Formula & Symmetry & Method & Remark & Energy of formation [eV per atom] & experiment \\
\hline
In4Al4NP7 & Cm & LAK & doubtful: it includes the strain energy of another functional's geometry & -0.53 & - \\
PtNi3 & Cmmm & MACE-MPA-0 (machine-learned potential) & - & -0.04 & - \\
ScAlO3 & R3m & DFT (PBEsol) & - & -3.35 & - \\
Ni6GeSi5 & Pmm2 & DFT (PBEsol) & - & -0.49 & - \\
ordered AlP0.5Sb0.5 & P4/mmm & r2SCAN meta-GGA & - & 0.01 & - \\
Ba2InNbO6 & Amm2 & AM05 & doubtful: it includes the strain energy of another functional's geometry & -2.73 & - \\
EuMnSi & Pnma & PBE+U & - & -0.14 & - \\
ordered In0.25Al0.75P0.5Sb0.5 & R3m & DFT (PBE) & - & -0.27 & - \\
Hf3NbO8 & Pmm2 & r2SCAN meta-GGA & doubtful: it includes the strain energy of another functional's geometry & -3.43 & - \\
Li4PbN2 & I41/amd & MACE-MPA-0 (machine-learned potential) & - & -0.16 & - \\
ordered Sn0.625Ge0.375 & Cm & r2SCAN meta-GGA & - & 0.06 & - \\
ordered Ta0.5Nb0.5N & P-6m2 & DFT (PBEsol) & - & -1.32 & - \\
ordered In0.875Al0.125As & Pmm2 & DFT (PBE) & doubtful: it includes the strain energy of another functional's geometry & -0.26 & - \\
LuNbO4 & P-4m2 & DFT (PBE) & - & -2.91 & - \\
ordered Sc0.8Ga0.2N & R-3m & DFT (PBEsol) & - & -1.67 & - \\
ReSSe & R3m & rev-vdW-DF2 & - & -0.26 & - \\
KNbO3 & R-3 & r2SCAN+D3(BJ)-ATM & - & -2.77 & KNbO3 (orthorhombic perovskite, Amm2): formation enthalpy -1336 kJ/mol (powder, 298 K, oxide melt solution calorimetry with thermochemical cycle) \\
PtZn3SiS2 & R-3m & PET-OMat-S (machine-learned potential) & - & 0.13 & - \\
ordered Zn0.5Hg0.5I2 & P-4m2 & PET-OMat-S+D3(BJ) (machine-learned potential) & - & -0.70 & - \\
CdBeSeTe & P3m1 & r2SCAN meta-GGA & doubtful: it includes the strain energy of another functional's geometry & -0.46 & - \\
Lu3Sc5S & P-62m & r2SCAN meta-GGA & - & -0.44 & - \\
ordered Mg0.5Zn0.5F2 & I41/amd & SevenNet-0 (machine-learned potential) & - & -2.75 & - \\
PbTaCSn & P3m1 & r2SCAN meta-GGA & doubtful: it includes the strain energy of another functional's geometry & 0.70 & - \\
ZnPbSSe & R3m & revPBE & doubtful: it includes the strain energy of another functional's geometry & -0.48 & - \\